DFT-PBEsol gives PbHgSSe in P2/m a volume per atom of 24.3 Å³/atom. r²SCAN+D3(BJ) gives CFN in Imm2 (remark: doubtful) a volume per atom of 15.9 Å³/atom. DFT-PBEsol predicts that HfZr3P4 in P-3m1 has a volume per atom of 18.0 Å³/atom. DFT-PBEsol gives Y3Ni2MnAl3 in P-62m (moments aligned in the same direction) a volume per atom of 18.0 Å³/atom. DFT-PBEsol gives Ga8AsP3Sb4 in C2 a volume per atom of 24.3 Å³/atom. DFT-PBEsol predicts that Mg3Cd2ZnSe6 in P3m1 has a volume per atom of 26.2 Å³/atom. HSE12s gives Y5ScNi2Zn4 in C2/m (+3% biaxial strain in the (001) plane) a volume per atom of 22.0 Å³/atom. DFT-PBEsol gives delafossite ScCuO2 in R-3m a volume per atom of 12.6 Å³/atom. When ScCuO2 (R-3m) is measured, the volume is 12.75 Å³/atom (diffraction). rev-vdW-DF2 predicts that Zr3S2Te2Se2 in P1 (P1 order with 60% unlike pairs) has a volume per atom of 26.5 Å³/atom. MACE-MPA-0 (machine-learned potential) predicts that Co2SiGe in Cm has a volume per atom of 12.5 Å³/atom. DFT-PBEsol predicts that Mn3Fe2Co2 in R3m (biaxially strained by -0.5% in the (0001) plane) has a volume per atom of 10.0 Å³/atom. DFT-r2SCAN gives MoIr3 in P6_3/mmc (biaxially strained by -1.5% in the (0001) plane) a volume per atom of 14.2 Å³/atom. As measured, unstrained MoIr3 (P63/mmc) has a volume of 14.29 Å³/atom (diffraction). PET-OMAD-S (machine-learned potential) gives Sr2IrPt3In4 in P-4m2 a volume per atom of 22.5 Å³/atom. DFT-PBEsol predicts that Co4PtPd3 in R3m has a volume per atom of 12.8 Å³/atom. PET-OMat-S (machine-learned potential) predicts that Na3Ba3As2Bi in P-62m (at 3 GPa) has a volume per atom of 30.1 Å³/atom. PET-OMat-S (machine-learned potential) gives CaPd2SiP in I4mm a volume per atom of 17.3 Å³/atom. r²SCAN+D3(BJ) predicts that CF5NS2 in P-1 (+1% biaxial strain in the (100) plane) has a volume per atom of 14.5 Å³/atom. In the lab, unstrained CF5NS2 (P-1) shows a volume of 15.72 Å³/atom (diffraction). DFT-PBEsol predicts that Y6CSb2S3 in C2/m has a volume per atom of 23.2 Å³/atom. SevenNet-0 (machine-learned potential) gives Ir3Co4 in Immm (at 3 GPa) a volume per atom of 12.3 Å³/atom. HSE03+SOC predicts that InGa3Al3P7 in R3m has a volume per atom of 21.2 Å³/atom. CHGNet 0.3.0 (machine-learned potential) predicts that W3MoSi2 in Fmm2 (ε_[100] = +1%, uniaxial) has a volume per atom of 14.7 Å³/atom. DFT-PBEsol gives L21 Ni2FeAl a volume per atom of 11.4 Å³/atom. DFT-HSE06 predicts that ScPbIO6 in P312 has a volume per atom of 14.7 Å³/atom. EAM (force field) gives Fe3Ni2 in R-3m a volume per atom of 11.4 Å³/atom.